Benchmark for NdAu3Al7 (R-3c)

Volume. Calculations give 18.2 Å³/atom with r2SCAN meta-GGA. In the lab it is 18.07 Å³/atom (diffraction).